Simulation summary

According to DFT-PBEsol, Si7C (Amm2, no. 38) (+2.25% shear strain between [100] and [001]) (remark: without LO-TO splitting) has a top zone-centre optical mode of 628 cm-1. In experiments on Ti3AlCN (312 MAX phase, P63/mmc), the Young's modulus is 330 GPa. In experiments on Ti3AlCN (alloy, P63/mmc), the shear modulus is 137 GPa (300 K, resonant ultrasound spectroscopy). According to DFT-PBEsol, Ti3AlCN MAX phase (P-3m1, no. 164) has a D(E) averaged from about 0.4 eV below to about 0.4 eV above EF of 0.400 states/eV per atom, a shear modulus (VRH average) of 135.3 GPa, a polycrystalline Young's modulus (Hill) of 323.2 GPa, an elastic constant C11 of 364.5 GPa, an elastic constant C12 of 75.42 GPa and an elastic constant C13 of 97.90 GPa. At the DFT-PBEsol level, SrYNO (P4/mmm, no. 123) shows a Debye characteristic temperature from elastic data of 532.9 K. According to DFT-r2SCAN, KLuPo2 (P63/mmc, no. 194) has a lowest optical-branch frequency at the BZ center (negative for an imaginary mode) of 20.94 cm-1, a mean electronic dielectric constant ε∞ of 6.885 and a n_avg (long-wavelength limit, mean over directions) of 2.624.